layered rock-salt NaInO2: theory against experiment

### Band gap
| source | value | notes |
|---|---|---|
| PBEsol | 1.82 eV | calculated |
| PBE | 1.91 eV | calculated |
| HSE06@PBE | 3.25 eV | calculated |
| LDA | 2.15 eV | calculated |
| PBE+D3 | 1.88 eV | calculated |
| MS2 | 2.08 eV | calculated |
| experiment | 3.9 eV | rhombohedral delafossite, powder, diffuse reflectance spectroscopy |

### Lattice constant a
| source | value | notes |
|---|---|---|
| PBE | 3.287 Å | calculated |
| experiment | 3.235 Å | rhombohedral delafossite, hexagonal setting |

### Lattice constant c
| source | value | notes |
|---|---|---|
| PBE | 16.66 Å | calculated |
| experiment | 16.39 Å | α-NaFeO2 type, single crystal, X-ray diffraction |
| experiment | 16.35 Å | CsCl2I type |